Computed values

monoclinic Sc2AlInN4 (010) (No. 8), slab thickness = 7.8 Å by PBEsol → VBM depth below vacuum 4.06 eV
Sb2SSeTe (R3m), sheet, 2 layers by PBE+D3(BJ) (remark: doubtful) → VBM depth below vacuum 4.33 eV
orthorhombic SiO2 (100) (No. 33), slab thickness = 5.1 Å by r²SCAN → VBM depth below vacuum 8.81 eV [experimental value: SiO2 (amorphous): ionisation energy = 9.4 eV]
MgScAlO4 (R3m), (11-20) surface, 4.9 Å film by HSE06 → VBM depth below vacuum 6.40 eV
rhombohedral GeBiSbTe4 (No. 160), sheet, thickness of 2 layers by HSE06 (remark: doubtful) → VBM depth below vacuum 4.97 eV
GaAl2As2P (P3m1), (11-20) surface, 7.9 Å film by PBEsol+D3(BJ) → VBM depth below vacuum 5.37 eV
NaCl-type SrSe (110), slab thickness = 13.2 Å by PBE0@PBE → VBM depth below vacuum 5.15 eV
HfSiO4 (I41/amd), (110) surface, 7.0 Å film by PBE0@PBE → VBM depth below vacuum 9.51 eV
orthorhombic MgHgZnTe3 (100) (No. 44), slab thickness = 6.7 Å by PBE → VBM depth below vacuum 5.09 eV
wurtzite CdSe (P63mc), (10-10) surface, 3.7 Å film by PBE → VBM depth below vacuum 5.54 eV [experimental value: CdSe (P63mc): ionisation energy = 6.62 eV (photoemission)]
zinc blende InP (110) (No. 216), slab thickness = 10.4 Å by PBE+D3(BJ) → VBM depth below vacuum 5.02 eV [experimental value: ionisation energy = 5.69 eV (zincblende, (110) face, 300 K, photoemission)]
tetragonal SnS2 (110) (No. 122), slab thickness = 8.7 Å by rVV10 → VBM depth below vacuum 6.65 eV [experimental value: SnS2 (P-3m1): ionisation energy = 6.44 eV (single crystal, 300 K, slight surface contamination, possible band bending, XPS)]
BiSbS3 (Cm), sheet, 1 layer by LDA (remark: doubtful) → VBM depth below vacuum 6.46 eV
orthorhombic NaSi2N3 (110) (No. 36), slab thickness = 4.8 Å by LDA → VBM depth below vacuum 4.53 eV
orthorhombic ordered AlP0.6As0.4 (100) (No. 44), slab thickness = 5.9 Å by PBEsol → VBM depth below vacuum 5.49 eV
WMoO6 (Pm), sheet, 2 layers by r²SCAN+rVV10 (remark: doubtful) → VBM depth below vacuum 9.13 eV
rhombohedral SnGeSSe (11-20) (No. 160), slab thickness = 4.0 Å by PBE → VBM depth below vacuum 4.64 eV
rhombohedral CdCl2 (No. 166), sheet, thickness of 5 layers by r²SCAN → VBM depth below vacuum 8.30 eV
rhombohedral NaTaO3 (11-20) (No. 161), slab thickness = 8.2 Å by PBE0@PBE → VBM depth below vacuum 8.10 eV
PtS (P42/mmc), (101) surface, 15.3 Å film by PBE → VBM depth below vacuum 5.45 eV
monoclinic InTaS2Se2 (001) (No. 14), slab thickness = 12.7 Å by PBEsol → VBM depth below vacuum 5.82 eV
monoclinic MgSiO3 (100) (No. 12), slab thickness = 6.2 Å by PBEsol → VBM depth below vacuum 7.76 eV
rhombohedral ordered Cd0.5Zn0.5S (11-20) (No. 160), slab thickness = 6.0 Å by LDA → VBM depth below vacuum 6.23 eV
ordered Sb2S1.5Te1.5, sheet by RPBE (remark: doubtful) → VBM depth below vacuum 5.66 eV